First-principles data

monoclinic gallium oxide Ga33O47 (space group Pm, No. 6); r²SCAN; elongation of the equilibrium morphology: 1.03; fractional area of the dominant set of symmetry-equivalent faces on the Wulff polyhedron: 52 %; weighted surface energy of the Wulff shape: 1.03 J m-2; sphericity of the equilibrium crystal shape: 0.80
CaFe2O4-type In2SrO4, (100) face; r²SCAN; surface energy γ: 1.19 J m-2
rhombohedral ThY2CsAs2Te2 (space group R-3m, No. 166); r²SCAN; formation enthalpy: -1.65 eV per atom
tetragonal strontium iridium vanadium oxide Sr2IrVO6 (space group I4/m, No. 87); r2SCAN+U; formation enthalpy: -2.44 eV per atom
SrLaAlTiO6 (space group F-43m); r²SCAN; shear modulus of elasticity: 126 GPa; Young's modulus of elasticity: 313 GPa
4H-SiC (space group P6_3mc, No. 186); GW (G0W0@r2SCAN); calculated Eg: 3.47 eV; vs lab value: band gap = 3.27 eV (4H)
tetragonal thallium aluminum arsenide TlAlAs2 (space group P-4m2, No. 115); r2SCAN+rVV10; formation enthalpy: -0.23 eV per atom
tetragonal Ni-Pd-Hg-Al compound NiPd3Hg2Al3 (space group I4mm, No. 107); r²SCAN; formation enthalpy: -0.60 eV per atom
cubic potassium dysprosium rhenium oxide K2DyReO6 (space group Fm-3m, No. 225), (100) face; r²SCAN (remark: 4f levels left out); VBM depth below vacuum: 4.24 eV
rhombohedral lithium mercury tin fluoride Li4HgSn3F18 (space group R-3, No. 148), (11-20) face; r2SCAN+rVV10; surface energy γ: 0.62 J m-2
orthorhombic Tb-Ni-Zn compound Tb2Ni2Zn (space group Immm, No. 71); r²SCAN; crystallographic density Dx: 9.16 g cm⁻³; E_hull (compound itself excluded from the hull): -14 meV per atom; density of states at the Fermi level: 0.57 per eV per atom
monoclinic gallium sulfide Ga2S3 (space group C2/m, No. 12); DD-RSH-CAM with spin-orbit coupling; calculated DD-RSH-CAM direct–fundamental gap difference Eg,dir − Eg: 0.03 eV
tetragonal Zr-Ir-Pt compound ZrIrPt2 (space group P4/mmm, No. 123), (212) face; PBEsol; E_vac − EF: 4.57 eV
tetragonal cesium strontium fluoride Cs2SrF4 (space group I4/mmm, No. 139); revTPSS; cell volume per atom: 24.5 Å^3/atom
tetragonal barium copper oxide Ba2Cu3O6 (space group P42_12, No. 90); r²SCAN; formation enthalpy: -1.57 eV per atom
monoclinic sodium zinc oxide Na2ZnO2 (space group P2_1/c, No. 14); r²SCAN; bulk modulus B0: 68 GPa
monoclinic Ta2SiTe4 (space group P2_1/c, No. 14); r2SCAN+rVV10; crystallographic density Dx: 8.22 g cm⁻³; E_hull (compound itself excluded from the hull): -19 meV per atom; E_coh: 4.95 eV per atom
tetragonal calcium silver nitride Ca5Ag2N4 (space group P4/ncc, No. 130); r²SCAN; bulk modulus B0: 68 GPa
triclinic Al3LiNaSbTe4 (space group P1, No. 1); derived from HSE06, and from the study of doping limits (r2SCAN+rVV10, against HSE06's band edges); Fermi energy range ΔEF between the two doping limits: 0.82 eV
tetragonal barium zinc oxide BaZnO2 (space group I-42d, No. 122); HSE06; calculated Eg: 3.94 eV
cubic CaBaLiKH6 (space group F-43m, No. 216); r²SCAN; crystallographic density Dx: 2.53 g cm⁻³; E_hull (compound itself excluded from the hull): 80 meV per atom; E_coh: 2.55 eV per atom
spinel CdLu2Se4; HSE06; calculated Eg: 1.51 eV
monoclinic AlNi4Mg12Ca2LiO20 (space group Cm, No. 8); r2SCAN+U+rVV10; energy separation between the VBM and the opposite-spin valence band edge: 0.00 eV; splitting between the top two valence bands at the VBM: 0.21 eV
L12 GaFe3; r²SCAN; cell volume per atom: 12.1 Å^3/atom; vs lab value: volume = 12.45 Å³/atom (diffraction)
trigonal Hf4SbN4Te (space group P-3m1, No. 164), (0001) face; r²SCAN; surface energy γ: 0.57 J m-2
cubic BiRaTlTeO6 (space group F-43m, No. 216); G0W0 with spin-orbit coupling; calculated Eg: 2.65 eV
cubic Al8Cu6PbCaO24 (space group Pm-3, No. 200); r²SCAN; total magnetic moment per atom: 0.00 μB per atom
monoclinic Ta-Fe-Os-Al compound Ta2FeOsAl2 (space group C2/m, No. 12); r²SCAN; bulk modulus B0: 214 GPa
hexagonal Y7CmB16 (space group P6/mmm, No. 191); r²SCAN; cell volume per atom: 12.2 Å^3/atom
WC-type VN; r²SCAN; formation enthalpy: -1.36 eV per atom; vs lab value: VN (Fm-3m): formation enthalpy = -1.126 eV/atom (298 K)
trigonal barium manganese oxide Ba35MnO36 (space group P3m1, No. 156); r2SCAN0; crystallographic density Dx: 6.22 g cm⁻³; E_hull (compound itself excluded from the hull): 41 meV per atom
monoclinic gallium telluride Ga2Te3 (space group Cc, No. 9); an optimally tuned hybrid (PBE-based, with a spin-orbit correction); calculated difference between the minimum direct gap and the fundamental gap with the optimally tuned hybrid functional: 0.21 eV